Compound; Symmetry; Case; Functional; Result; experimental value
CaRh2GaSi; I4mm; -; r2SCAN+D3(BJ); volume 17.1 Å³ per atom; -
MgZnS2; P3m1; -; r2SCAN+rVV10; calculated smallest direct gap 2.967 eV; -
sphalerite (zinc monosulfide); -; -; GGA-PBEsol; "shear modulus (Hill average) 34.33 GPa; Young's modulus (Hill average) 89.89 GPa; elastic constant C11 106.0 GPa; elastic constant C12 64.81 GPa; elastic constant C44 48.37 GPa; Poisson's ratio (Hill average) 0.309"; shear modulus = 30.9 GPa (isotropic average of measured elastic constants), Young's modulus = 75 GPa (zincblende), C11 = 98.1 GPa (zinc blende), C12 = 64.4 GPa (zincblende, single crystal, 298 K), C44 = 44.8 GPa (zincblende), Poisson's ratio = 0.29 (sphalerite, CVD material)
hexagonal V2RhC(11-20) slab; P63/mmc, hexagonal; thickness t = 7.1 Å; HSE; calculated band gap 0.00 eV; -